Calculated properties

Within HSE06, Ca2MnO3 (P-3m1, #164) is found to have a maximum magnitude of the atomic-sphere moment μ(Mn) of 4.33 μB.

FeIrO4 (I41md) was studied in HSE06, where its maximum magnitude of the atomic-sphere moment μ(Fe) equals 3.96 μB, its maximum magnitude of the atomic-sphere moment μ(Ir) equals 0.75 μB and its maximum magnitude of the atomic-sphere moment μ(O) equals 0.12 μB.

Within HSE06, Tl3In3CrBr8 (C2/m, #12) is found to have a maximum magnitude of the atomic-sphere moment μ(Cr) of 3.60 μB.

Within HSE06, Sr2CuO2(CO3) (I4/m) is found to have a maximum magnitude of the atomic-sphere moment μ(Cu) of 0.67 μB.

Within HSE06, AlCrCl6 (C2, #5) is found to have a maximum magnitude of the atomic-sphere moment μ(Cr) of 2.76 μB.

Within HSE06, Mg2Cr3O8 (P-1, #2) is found to have a maximum magnitude of the atomic-sphere moment μ(Cr) of 1.75 μB.

Within HSE06, Sb3PoO9 (Cmcm) is found to have a maximum magnitude of the atomic-sphere moment μ(Po) of 0.19 μB.

Within HSE06, Ra2UO4 (Pbam, #55) is found to have a maximum magnitude of the atomic-sphere moment μ(U) of 1.63 μB.

CaHf2F11 (Ibam) was studied in HSE06, where its maximum magnitude of the atomic-sphere moment μ(F) equals 0.15 μB.

Within HSE06, Cs3Mn2O4 (P2_1/c, #14) is found to have a maximum magnitude of the atomic-sphere moment μ(Mn) of 3.92 μB.

W2(HPO4)3(PO4) (P1, #1) was studied in HSE06, where its maximum magnitude of the atomic-sphere moment μ(W) equals 0.91 μB.

Within HSE06, La7RuCl12 (R-3, #148) is found to have a maximum magnitude of the atomic-sphere moment μ(Ru) of 0.26 μB and a maximum magnitude of the atomic-sphere moment μ(La) of 0.10 μB.

Within HSE06, FrTlMnCl4 (P2_1/m, #11) is found to have a maximum magnitude of the atomic-sphere moment μ(Mn) of 4.29 μB.

Within HSE06, NiCoO3 (P-1, #2) is found to have a maximum magnitude of the atomic-sphere moment μ(Ni) of 1.65 μB and a maximum magnitude of the atomic-sphere moment μ(Co) of 0.91 μB.

ZnAlCrO4 (Imma, #74) was studied in HSE06, where its maximum magnitude of the atomic-sphere moment μ(Cr) equals 2.46 μB.

When BaNi2(AsO4)2 (R-3) is measured, the ordered moment is 2 μB (for Ni, 4.2 K, neutron diffraction). Within HSE06, BaNi2(AsO4)2 (R-3, #148) is found to have a maximum magnitude of the atomic-sphere moment μ(Ni) of 1.72 μB.

Within HSE06, Mg2VWO6 (P2_1/c, #14) is found to have a maximum magnitude of the atomic-sphere moment μ(V) of 1.54 μB and a maximum magnitude of the atomic-sphere moment μ(W) of 0.40 μB.

Within HSE06, K2PbCu(NO2)6 (Fmmm) is found to have a maximum magnitude of the atomic-sphere moment μ(Cu) of 0.66 μB.

Within HSE06, NaPa2WO8 (Cmmm, #65) is found to have a maximum magnitude of the atomic-sphere moment μ(W) of 0.40 μB.

Ra2NbVO6 (I4/mmm) was studied in HSE06, where its maximum magnitude of the atomic-sphere moment μ(V) equals 1.55 μB.

ZnNiScO4 (C2/c, #15) was studied in HSE06, where its maximum magnitude of the atomic-sphere moment μ(Ni) equals 0.93 μB and its maximum magnitude of the atomic-sphere moment μ(O) equals 0.10 μB.

Within HSE06, K2Np3O8(SeO3)2 (P-1, #2) is found to have a maximum magnitude of the atomic-sphere moment μ(Np) of 0.83 μB.

Within HSE06, K3MnO4 (P213) is found to have a maximum magnitude of the atomic-sphere moment μ(Mn) of 1.56 μB.

BaPd3Rh4O12 (Im-3) was studied in HSE06, where its maximum magnitude of the atomic-sphere moment μ(Pd) equals 0.32 μB, its maximum magnitude of the atomic-sphere moment μ(Rh) equals 0.25 μB and its maximum magnitude of the atomic-sphere moment μ(O) equals 0.15 μB.